Within r2SCAN, the (001) surface of ThPa4 (P4/nmm) is found to have a surface energy of 1.17 J/m².
SrZnOSe (P6$_3$mc) was studied in r2SCAN, where its net magnetic moment equals 0.00 μB per atom.
Within r²SCAN+rVV10, CrB-type ThRh is found to have a formation energy of -0.97 eV per atom. Experimentally, it has a formation enthalpy of -232.6 kJ/mol (orthorhombic, 298 K).
Si: silicon with 2 C and 2 O added, structure 16d729 was studied in r2SCAN, where its energy from the start equals -2.51 eV.
Within r²SCAN+rVV10, the lead indium bromide Pb$_2$InBr$_5$ (I4/mcm) is found to have a theoretical band gap of 2.85 eV.
Within r2SCAN, LaAl2 (P6/mmm) is found to have a net magnetic moment of 0.00 μB per atom.
Within r2SCAN, the sodium zinc gallium oxide Na$_3$ZnGaO$_4$ (Pc) is found to have a volume of 14.0 Å³ per atom.
SnGeO$_3$ (R$\bar{3}$) was studied in DD-RSH-CAM, where its theoretical band gap by DD-RSH-CAM equals 3.68 eV.
Within PBEsol, the titanium rhenium ruthenium nitride TiRe$_4$RuN$_2$ (P$\bar{6}$m2) is found to have a formation energy of -0.53 eV per atom.
A (0001) slab of tin oxide SnO$_2$ (P$\bar{3}$m1) was studied in rev-vdW-DF2, where its ionization potential equals 8.44 eV. In the lab, SnO2 (P42/mnm) shows an ionisation energy of 8.6 eV.
the strontium gallium selenide SrGa$_2$Se$_4$ (Cccm) was studied in HSE06+D3, where its net magnetic moment equals 0.00 μB per atom.
Within r²SCAN+rVV10, LiTiBi intermetallic (P4/nmm) is found to have a density of 6.71 g/cm³, an energy above competing phases of 36 meV/atom, a cohesive energy of 3.41 eV/atom and a states at Fermi level of 0.28 per eV per atom.
γ-CuI (F$\bar{4}$3m) was studied in r²SCAN+D4, where its volume equals 26.9 Å³ per atom. Measurements on CuI (F-43m) find a volume of 27.74 Å³/atom (diffraction).
the hafnium lead boride Hf$_3$PbB (Pm$\bar{3}$m) (compare: mixture) was studied in BEEF-vdW against the same mixture, where its energy in BEEF-vdW above the mixture of its competing phases equals 143 meV per atom.
Within r2SCAN, Heusler Rh2MnGe (Fm-3m) is found to have a density of 10.07 g/cm³, an energy above competing phases of -15 meV/atom, a cohesive energy of 5.08 eV/atom and a states at Fermi level of 0.28 per eV per atom.
Within PBE-D3(BJ), SiO$_2$ (ATS topology) at T = 265 K and p = 2 bar is found to have an energy above the quartz form of 10.2 kJ/mol per T.
F-terminated diamond (111) under −1% strain was studied in LDA, where its grafting energy equals 1.16 eV per site, its ionisation potential equals 8.05 eV and its electron affinity equals 3.90 eV.
Within r2SCAN, the potassium tin bromide KSnBr$_3$ (R$\bar{3}$) is found to have an electronic permittivity by r2SCAN of 3.30.
the magnesium aluminum chloride MgAl$_2$Cl$_8$ (C2/c) was studied in r²SCAN+U, scaled to measurement, where its energy of Mn²⁺'s emission from r2SCAN+U equals 2.02 eV.
Within r2SCAN, the (010) surface of LiRuGe (Cmcm) is found to have a work function of 2.98 eV.
the cesium strontium bromide CsSrBr$_3$ (Pnma) was studied in HSE06, where its theoretical band gap equals 5.86 eV.
CdSb$_2$O$_4$ (C2/m) was studied in r²SCAN+D4, where its volume equals 16.1 Å³ per atom.
Within r²SCAN+rVV10, a (110) slab of plattnerite (PbO$_2$) is found to have a surface energy of 1.01 J/m².
beta-NbON was studied in r²SCAN+rVV10, where its formation energy equals -2.05 eV per atom.